Computed values

* BiSeI (space group Pnma): r²SCAN+rVV10 average volume per atom 33.0 A^3/atom; vs lab value: volume 32.34 Å³/atom (293 K, diffraction)
* xenotime HoPO<sub>4</sub>: HSE06+D3 a-axis length 6.818 Å, lattice parameter c 5.965 Å; vs lab value: a = 6.891, c = 6.031 Å (zircon)
* Na<sub>2</sub>O<sub>2</sub> (space group P-62m): DFT-LDA a-axis length 6.057 Å, lattice parameter c 4.328 Å; vs lab value: a = 6.22, c = 4.47 Å
* Mn<sub>2</sub>Nb (space group P6<sub>3</sub>/mmc): BEEF-vdW spin contribution to the Nb magnetic moment 0.07 μ_B, spin contribution to the Mn magnetic moment 1.33 μ_B
* hexagonal GaN: revPBE+D3 theoretical minimum direct band gap 1.90 eV; vs lab value: band gap 3.44 eV (direct)
* corundum-type V<sub>2</sub>O<sub>3</sub>: LAK spin contribution to the V magnetic moment 1.45 μ_B; vs lab value: ordered moment 1.2 μB (for V)
* CaFe2O4-type In<sub>2</sub>SrO<sub>4</sub>: PBE0 average volume per atom 13.2 A^3/atom; vs lab value: volume 13.10 Å³/atom (diffraction)
* cubic MnKF<sub>3</sub>: vdW-DF-cx average volume per atom 14.7 A^3/atom; vs lab value: volume 14.68 Å³/atom (240 K, diffraction)
* beta-brass (ZnCu) (space group Pm-3m): vdW-DF3-opt2 average volume per atom 12.7 A^3/atom; vs lab value: volume 12.77 Å³/atom (diffraction)
* AuCu3-type Pt<sub>3</sub>Tm: r²SCAN a-axis length 4.056 Å; vs lab value: a = 4.042 Å (ordered Cu3Au type)
* K<sub>2</sub>MgC<sub>2</sub>O<sub>6</sub> (space group R-3m): SCAN, Reuss's bound, as under hydrostatic pressure bulk modulus B<sub>0</sub> 59 GPa; vs lab value: bulk modulus 57 GPa (single crystal, synchrotron single-crystal XRD in a diamond-anvil cell)
* Ba2SmInSe5 (space group Cmc21), on the r2SCAN+rVV10 structure: HLE17 (remark: 4f levels left out) theoretical bandgap 1.53 eV
* rock-salt LaSe (space group Fm-3m): AM05 average volume per atom 27.3 A^3/atom; vs lab value: volume 27.65 Å³/atom (diffraction)
* α-Hf: optB86b-vdW average volume per atom 21.8 A^3/atom; vs lab value: volume 22.35 Å³/atom (diffraction)
* GdCd4O(BO3)3 (space group Cm): GGA-PBE formation energy per atom -2.00 eV atom⁻¹
* FeOCl (space group Pmmn): HSEsol (remark: in its own antiferromagnetic order) magnetic moment 0.00 μB per atom